Experimentally, unstrained Al0.25Ga0.25In0.5P (alloy, F-43m) has a band gap of 2.25 eV (disordered alloy, at direct-indirect crossover composition). When In₂GaAlP₄ (R3m) (constrained to the In₂GaAlAs₄ lattice) is calculated with WC, the calculated bandgap energy is 0.46 eV.

We ran DFT (LDA) on Ca₆Si₂SO (C2/m) and found that its calculated bandgap energy is 0.47 eV.

When LiKSO₄ (I4̄) (constrained to the LiAgSO₄ lattice) is calculated with DFT-PBEsol, the calculated bandgap energy is 5.98 eV.

We ran PBEsol+SOC on YLuV₂O₈ (I4̄) (constrained to the LuInV₂O₈ lattice) and found that its calculated bandgap energy is 2.65 eV.

We ran PBE0 on Ag₂GeTe₂S (Cmc2₁) and found that its calculated bandgap energy is 1.36 eV.

As measured, SiO2 (phase not stated) has a band gap of 9.0 eV (300 K). We ran PBE0 on pyrite-type SiO₂ and found that its calculated bandgap energy is 7.40 eV.

When skutterudite IrSb₃ ((111) biaxial strain, ε = -1.6%) is calculated with DFT-r2SCAN, the calculated bandgap energy is 0.40 eV.

We ran vdW-DF-cx on KAgF₂ (P6₃/mmc) ((112̄0) biaxial strain, ε = -3%) and found that its calculated bandgap energy is 1.69 eV.

We ran DFT-HSE06 on MgSc₂In (Cmcm) and found that its calculated bandgap energy is 0.00 eV.

We ran DFT-HSE06 on Sc₂SnTe₄ (Cmmm) and found that its calculated bandgap energy is 0.00 eV.

We ran DFT-HSE06 on BeAg₂TiS₄ (I4̄2m) (ε_[100] = -3%, uniaxial) and found that its calculated bandgap energy is 1.94 eV.

When BaCaAg₄Sn₄ (Cmmm) is calculated with DFT-HSE06, the calculated bandgap energy is 0.00 eV.

As measured, In0.25Ga0.75As (alloy, F-43m) has a band gap of 1.18 eV (film, strained on GaAs, optical measurement). When ordered In₀.₂₅Ga₀.₇₅As (Pmm2) is calculated with DFT-r2SCAN, the calculated bandgap energy is 0.58 eV.

Measurements on unstrained AgGaS2 (I-42d) find a band gap of 2.7 eV (77 K, photoluminescence excitation). We ran DD-r²SCANH on chalcopyrite AgGaS₂ (ε_[001] = -0.75%, uniaxial) and found that its calculated bandgap energy is 2.64 eV.

When Ti₄ZnInC₂ (P6̄m2) is calculated with DFT-HSE06, the calculated bandgap energy is 0.00 eV.

We ran HSE12s on CdHg₄Zn₃S₈ (P3m1) and found that its calculated bandgap energy is 1.11 eV.

We ran DFT-HSE06 on Ir₂PdAl₃ (P4/mmm) (constrained to the Ir₂PdGa₃ lattice) and found that its calculated bandgap energy is 0.00 eV.

When K₄HClBr₂ (P2/m) ((001) biaxial strain, ε = +0.75%) is calculated with M06-SX, the calculated bandgap energy is 4.98 eV.

We ran DFT-HSE06 on ordered Ge₀.₂Si₀.₈C (I4̄m2) and found that its calculated bandgap energy is 2.25 eV.

We ran DD-RSH-CAM on K₂RbIrH₆ (Fm3̄m) and found that its calculated bandgap energy is 6.71 eV.

We ran HSEsol on RuCoPbO6 (P312) (at 4 GPa) (remark: doubtful) and found that its calculated bandgap energy is 1.06 eV.

When GaAl₃P₃Sb (Cm) (at p = 1 GPa) is calculated with DFT-HSE06, the calculated bandgap energy is 1.06 eV.

We ran WC on ZrInZn2 (I-4m2) and found that its calculated bandgap energy is 0.00 eV.

When Sn2Si2CGe3 (Amm2) (at 8 GPa) is calculated with DFT-HSE06, the calculated bandgap energy is 0.00 eV.

When Zr₃TiV₂C₆ (P3m1) is calculated with vdW-DF-C09, the calculated bandgap energy is 0.00 eV.

When Ti₂MoAl (P4/mmm) is calculated with DFT-HSE06, the calculated bandgap energy is 0.00 eV.

When BaWSe₄ (I4₁/amd) (+2% biaxial strain parallel to (001), zero out-of-plane strain) is calculated with DFT-HSE06, the calculated bandgap energy is 1.76 eV.

We ran DFT-HSE06 on RbAgInF₆ (C2) and found that its calculated bandgap energy is 0.00 eV.

We ran r²SCAN+D3(BJ)-ATM on Ca₂Br₃F (Pn3̄m) and found that its calculated bandgap energy is 4.72 eV.

When ordered In₀.₈Al₀.₂N (Imm2) (ε_[010] = +2.4%, uniaxial) is calculated with B1WC, the calculated bandgap energy is 0.95 eV.

We ran HSE12 on LuAlTa2O8 (Imm2) (on the lattice of ScAlTa2O8) and found that its calculated bandgap energy is 4.96 eV.

When Ir₂Cu₃ (C2/m) is calculated with DFT (LDA), the calculated bandgap energy is 0.00 eV.